Computed values

zincblende AlP
functional: PBE
hardness (Vickers, empirical estimate): 7.115 GPa
polycrystalline P-wave velocity: 7.944 km/s
polycrystalline shear wave velocity: 4.520 km/s
Debye temperature from elastic wave velocities: 543.4 K
measured: Knoop hardness = 500 kgf/mm² (zincblende), Debye temperature = 687 K (300 K)

zinc-blende GaAs [F-43m]
functional: PBE
hardness (Vickers, empirical estimate): 6.128 GPa
polycrystalline P-wave velocity: 4.768 km/s
polycrystalline shear wave velocity: 2.832 km/s
Debye temperature from elastic wave velocities: 324.9 K
measured: Knoop hardness = 7.5 GPa, longitudinal speed of sound = 5.15 km/s (acoustic velocity for backward Brillouin scattering), transverse speed of sound = 3.35 km/s (single crystal, 300 K, piezoelectrically active shear mode), Debye temperature = 344 K (zincblende, 300 K)

zincblende GaSb
functional: PET-OMat-S (machine-learned potential)
hardness (Vickers, empirical estimate): 4.578 GPa
polycrystalline P-wave velocity: 4.032 km/s
polycrystalline shear wave velocity: 2.393 km/s
Debye temperature from elastic wave velocities: 253.8 K
measured: Knoop hardness = 4.41 GPa, longitudinal speed of sound = 4.26 km/s (298 K), transverse speed of sound = 2.52 km/s, Debye temperature = 266 K (referred to 0 K)